- cuprite dicopper oxide, (111) surface, 4.9 Å slab: r2SCAN meta-GGA E_vac − E_VBM 5.27 eV; vs experimental value: ionisation energy = 5.54 eV (cuprite, simple cubic, (111) face, 300 K, photoemission with 6 eV laser light)
- SrCdZnAs2 (P3m1), (11-20) surface, 4.3 Å film: DFT (PBEsol) computed energy band gap 1.08 eV
- CuPt-ordered GaAlAs2 (R3m, No. 160), Mg atom occupying an Al lattice site (Mg_Al), 1/7 substitution: PET-OMAD-S (machine-learned potential) substitutional energy 0.49 eV
- CoNiSi2, (010) thin film, approximately 12 Å thick, indexed in the unit cell of the ordered structure: DFT (PBEsol) cell length a 3.117 Å, lattice constant b 5.182 Å, average distance from each atom to its closest neighbor 2.233 Å, height difference Δz between the highest and lowest atoms 10.50 Å
- WN (P63mc), (10-10) surface, 7.5 Å film: DFT (PBEsol) electronic DOS in a window of about ±0.4 eV centered on the Fermi energy 0.576 states/eV per atom
- In5PAs2Sb2 (R3m, No. 160), (11-20) surface, 4.5 Å slab: DFT-LDA (remark: doubtful: it includes the strain energy of another functional's geometry) E_surf 0.46 J m⁻²
- CoNi3Si8 (Pm-3m): DFT (PBE) electronic DOS in a window of about ±0.4 eV centered on the Fermi energy 0.214 states/eV per atom
- β-silicon nitride, (0001) surface, 5.9 Å slab: DFT (PBE) E_surf 2.54 J m⁻²; vs experimental value: Si3N4 (phase not stated): mean surface energy = 1.8 J/m² (powder, clean, not oxidised)
- monoclinic InGaO3, Zn atom occupying a Ga lattice site (Zn_Ga), 1/6 substitution: MACE-MPA-0 (machine-learned potential) substitutional energy 2.12 eV
- hexagonal WC (P-6m2), Bi substituting for W, 1 in 18: DFT (PBEsol) electronic DOS in a window of about ±0.4 eV centered on the Fermi energy 0.199 states/eV per atom
- Al3P2As (C222), neutral As-on-Al antisite (next to 2 As and 2 P), 24-atom cell, from the pure elements: DFT (PBEsol) E_f 2.38 eV
- zinc tin antimonide (ZnSnSb2) (I-42d, No. 122), neutral Sb-on-Zn antisite (Sb_Zn), cell size N_atoms = 32: LAK computed energy separation between the highest filled and lowest empty states 0.000 eV
- SnGeTe2 (Cm, No. 8), (010) surface, 4.3 Å slab: r2SCAN meta-GGA E_vac − E_VBM 4.48 eV
- Ba5Al5Pb (P-6m2, No. 187), neutral missing Ba atom (v_Ba) (14-fold site), relative to the pure elements, supercell of 33 atoms: MACE-MPA-0 (machine-learned potential) E_f 1.46 eV
- nickel disilicide (NiSi2) (P-3m1, No. 164), (11-20) surface, 4.3 Å slab: DFT (PBEsol) (remark: doubtful) electronic DOS in a window of about ±0.2 eV centered on the Fermi energy 0.394 states/eV per atom
- mercuric sulfide (HgS) (P6_3mc, No. 186), (10-10) surface, 10.8 Å slab: DFT-LDA WF 5.21 eV
- Hf2NbTa2C5 (Imm2, No. 44): PET-MAD-S 1.6 (machine-learned potential) mean atomic volume 11.6 Å3/atom
- ScBiAl2O6 (R3, No. 146), neutral missing Al atom (v_Al) (site 2 of 2), relative to the pure elements, supercell of 40 atoms: DFT-LDA (remark: doubtful: it includes the strain energy of another functional's geometry) E_f 10.93 eV
- SnSiO4 (I41/amd), (110) surface, 4.6 Å film: rigid-ion Morse (force field) E_surf 2.10 J m⁻²
- Pb2SSe (P4mm, No. 99), (110) surface, 18.4 Å slab: DFT-LDA computed min. direct gap 0.876 eV; vs experimental value: bulk PbS0.5Se0.5 (alloy, Fm-3m): band gap = 0.33 eV (300 K)
- CsCl-type RbI (Pm-3m): PBE+D4 (remark: doubtful: it includes the strain energy of another functional's geometry) formation energy from the elements -1.68 eV atom⁻¹; vs experimental value: RbI (Fm-3m): formation enthalpy = -1.72 eV/atom (298 K)
- HfTa2WO8 (P-1, No. 2): DFT (PBEsol) electronic DOS in a window of about ±0.4 eV centered on the Fermi energy 0.488 states/eV per atom
- NbPSe (C2/m, No. 12): DFT (PBEsol) mean atomic volume 17.0 Å3/atom; vs experimental value: NbPSe (Immm): volume = 17.15 Å³/atom (diffraction)
- MgPb (C2/m, No. 12), (100) surface, 11.0 Å slab: vdW-DF2 WF 3.67 eV
- CsLiSO4 (P63), Ba substituting for Cs, 1 in 4: PBE+D3 computed maximum gap around the Fermi energy 3.736 eV, computed energy separation between the highest filled and lowest empty states 0.226 eV
- Sn2SSe3 (Pm, No. 6), two-dimensional (2D) nanosheet, N = 3 layers: PET-MAD-S 1.6+D3(BJ) (machine-learned potential) cleavage energy 0.31 J m⁻²
- Ti3NiSi4 (Pm, No. 6), As atom occupying a Si lattice site (As_Si) (next to 2 Ni, 3 Si and 4 Ti), 25% As doping: r2SCAN meta-GGA electronic DOS in a window of about ±0.4 eV centered on the Fermi energy 0.545 states/eV per atom
- GaAlN2 (P3m1, No. 156), P atom occupying a N lattice site (P_N) (next to 3 Al and 1 Ga), 1/18 substitution: AM05 (remark: doubtful: it includes the strain energy of another functional's geometry) substitutional energy 3.56 eV
- ScGaAl2O6 (R3): MACE-MPA-0 (machine-learned potential) Hill-averaged shear modulus G_H 102.2 GPa, Hill Young's modulus E_H 260.6 GPa, ω_max(Γ) of the simulation cell 686.5 1/cm, polycrystalline Poisson's ratio ν (Hill average) 0.276, polycrystalline longitudinal elastic wave velocity v_l 8.537 km/s, shear sound speed (polycrystalline) 4.752 km/s
- BiScSTe2 (R3m, No. 160), two-dimensional (2D) nanosheet, layer count 1: r2SCAN+rVV10 (remark: doubtful) E_vac − E_VBM 6.20 eV
- BaCaSr2Zr4O12 (Imm2, No. 44): DFT (PBEsol) crystallographic density D_x 5.293 g cm⁻³, average distance from each atom to its closest neighbor 2.141 Å, cell length a 5.831 Å, lattice constant b 16.50 Å, c-axis length 5.932 Å, average distance from Ba to its 12 nearest neighbors 2.951 Å
- MgZn4S4O (Imm2, No. 44): DFT (PBEsol) low-frequency dielectric constant 9.1